Simulation summary

According to HSE06, IrSbAs [P2$_1$/c, no. 14] has a calculated direct band gap of 1.338 eV.

At the HSE06 level, the point defect Cu$_{\mathrm{Mg}}$ in ordered BaMg$_{1.5}$Zn$_{0.5}$ [R-3m, no. 166] (1 in 12) shows a density of states within about 0.4 eV of the Fermi energy of 0.765 states/eV per atom.

According to LAK, the (010) surface of magnesium telluride (MgTe) [Pmmn, no. 59] (21.0 Å film) has a valence band maximum below the vacuum level of 6.00 eV.

At the B1WC level, scandium vanadate (ScVO$_4$) [C2/c, no. 15] shows a calculated maximum bandgap in the neighbourhood of the Fermi energy of 3.945 eV and a calculated E$_{LUMO}$ − E$_{HOMO}$ of 3.945 eV. As measured, ScVO4 (I41/amd) has an optical gap of 3.49 eV (77 K, lowest band of the luminescence excitation spectrum).

According to HSE06, Ca$_2$IrZn$_6$ [P-3m1, no. 164] has a volume of 18.4 Å³ per atom.

According to LDA, BaPd$_4$BiP$_2$ [P4/mmm, no. 123] has a density of states within about 0.4 eV of the Fermi energy of 0.618 states/eV per atom.

According to PBEsol, the (100) surface of CASN (CaAlSiN$_3$) [P2$_1$, no. 4] (14.7 Å film) has a surface formation energy of 1.56 J m⁻².

According to PBEsol, TiCuAl [Amm2, no. 38] has a density of states within about 0.4 eV of the Fermi energy of 0.835 states/eV per atom, a spin polarization around the Fermi energy of -3.06 % and a maximum local spin moment of 0.888 μB.

According to LDA, a neutral Se vacancy (next to 3 Cu and 1 Si) in Cu2SiSe3 [Imm2] (30-atom cell, from the pure elements) has an E$_{form}$ of 1.70 eV.

At the MVS level, AlVNb$_2$O$_8$ [Cm, no. 8] (remark: doubtful: the gap is so narrow that the bands may be inverted) shows a direction-averaged hole mass m$_h$ (harmonic mean) of 5.088 m₀.

According to LDA, USb$_2$O$_6$ [C2/m, no. 12] has a calculated electronic band gap of 1.30 eV.

According to r²SCAN, the Sc$_2$Pt$_4$AlSi(010) surface [Amm2, no. 38] (3.5 Å film) (remark: doubtful) has a density of states within about 0.2 eV of the Fermi energy of 0.517 states/eV per atom.

According to HSE06, Sc$_3$Hf$_2$ZrN$_6$ [C2/m, no. 12] has a density of states within about 0.4 eV of the Fermi energy of 0.208 states/eV per atom.

According to PBEsol, Cd substituting for Sn in ilmenite-type ZnSnO3 [R-3] (1 in 8) has a substitution energy of 4.85 eV.

At the PBEsol level, the point defect P$_{\mathrm{S}}$ in LiLuS$_2$ [R-3m, no. 166] (1 in 14) shows a substitution energy of 3.23 eV.

At the LDA level, the Cu$_2$ZnSiS$_3$Te(010) surface [Cm, no. 8] (3.8 Å film) shows an electron affinity χ of 3.72 eV.

At the HSE06 level, the point defect Mo$_{\mathrm{Cd}}$ in chalcopyrite cadmium silicon phosphide (1 in 10) shows a lattice parameter a of 5.639 Å, a lattice parameter c of 10.58 Å, a doped-site bond distance d$_{avg}$, averaged over the 4 nearest neighbours of 2.374 Å and a relative change in volume per atom of -1.000 %.

At the r²SCAN level, Y2Au3Al4Sn [C222] shows a density of states within about 0.4 eV of the Fermi energy of 0.288 states/eV per atom.

At the HSE06 level, the point defect Se$_{\mathrm{S}}$ in HgIn$_4$P$_4$S [R3m, no. 160] (1 in 4) shows a calculated maximum bandgap in the neighbourhood of the Fermi energy of 1.130 eV and a calculated E$_{LUMO}$ − E$_{HOMO}$ of 1.130 eV.

At the r2SCAN+SOC level, Zr$_5$AgIn$_4$ [P4/mmm, no. 123] shows a density of states within about 0.4 eV of the Fermi energy of 0.627 states/eV per atom.

At the r²SCAN level, Al$_6$B$_2$N$_2$AsP$_5$ [P1, no. 1] shows a direction-averaged hole mass m$_h$ (harmonic mean) of 0.351 m₀ and an Al$_3$BNP$_3$–Al$_3$BNAs$_3$ mixing energy (Cm endmembers as reference) of -20.05 meV/atom.

At the HSE06+D3 level, a 2D sheet of AlCl3 [R-3] (2 layers thick) shows an electron effective mass of 1.24 m₀.

According to PET-MAD-S 1.6 (machine-learned potential), the point defect Zn$_{\mathrm{In}}$ (site 4 of 5) in In$_5$AlAs$_3$Sb$_3$ [Pm, no. 6] (1 in 10) has a substitution energy of 0.38 eV.

At the r2SCAN+D3(BJ)+SOC level, SrMo$_6$PS$_7$ [R-3, no. 148] (far pair) shows a density of states within about 0.4 eV of the Fermi energy of 0.466 states/eV per atom.

According to r²SCAN, SbIn$_3$S$_6$ [P2$_1$/m, no. 11] has a crystallographic density D$_x$ of 4.564 g cm⁻³, a mean nearest-neighbor separation of 2.508 Å, a lattice parameter a of 10.77 Å, a cell parameter along the b axis of 3.880 Å, a lattice parameter c of 12.63 Å and a β (conventional cell) of 114.8 deg.

At the MS0 level, the Ag$_3$Sn(100) surface [I4/mmm, no. 139] (6.3 Å film) shows an electron work function of 4.27 eV.

At the HSE06 level, C substituting for S in TiS [P63/mmc] (1 in 18) shows a density of states within about 0.4 eV of the Fermi energy of 0.342 states/eV per atom.

At the r2SCAN+SOC level, the point defect Ag$_{\mathrm{i}}$ (q = 0) in NiAuAgIn$_2$ [P3m1, no. 156] (30-atom cell, from the pure elements) (remark: doubtful: it includes the strain energy of another functional's geometry) shows an E$_{form}$ of 0.69 eV.

According to r²SCAN, Ag substituting for Ir in Sr4IrO6 [R-3c] (1 in 4) has a maximum local spin moment of 0.748 μB.

According to r²SCAN, the PdAu$_2$Al$_6$(100) surface [Immm, no. 71] (6.3 Å film) has an electron work function of 4.66 eV.

According to HSEsol, the (110) surface of UAs [Pm-3m] (7.3 Å film) has a calculated electronic band gap of 0.00 eV. In experiments on bulk UAs (Fm-3m), the band gap is 0 eV (a metal, no gap).

At the PBEsol level, Ba$_2$PdCuP$_2$ [P-6m2, no. 187] shows a volume of 23.0 Å³ per atom.